First-principles data

HfNi2O4 [I41/amd]
functional: r2SCAN+U
calculated least direct gap: 4.13 eV

chalcopyrite ZnGeAs2
functional: HSEsol
calculated least direct gap: 1.10 eV
calculated band gap with spin-orbit coupling: 1.01 eV
density: 5.41 g/cm³
energy above competing phases: -59 meV/atom
experiment: band gap = 1.15 eV, band gap = 1.15 eV (chalcopyrite, 300 K), density = 5.26 g/cm³ (298 K, pycnometry)

β-TeO2 [Pbca]
functional: HSE06+D3
calculated least direct gap: 3.34 eV
density: 5.89 g/cm³
energy above competing phases: -62 meV/atom
experiment: optical gap = 3.7 eV (optical absorption), density = 5.9 g/cm³ (tellurite)

ZnGe2MoO8 [P2]
functional: DFT-HSE06
calculated least direct gap: 3.65 eV

GeReS3 [P1]
functional: DFT-HSE06
calculated least direct gap: 1.61 eV
calculated band gap with spin-orbit coupling: 1.55 eV

SnInGeN3 [Pna21], without spin polarization
functional: r2SCAN+rVV10
calculated least direct gap: 2.00 eV

Ga2SiTe5 [C2/m]
functional: r2SCAN+rVV10
calculated least direct gap: 0.94 eV

V4Nb2O9 [P-3c1]
functional: DFT-HSE06
calculated least direct gap: 1.39 eV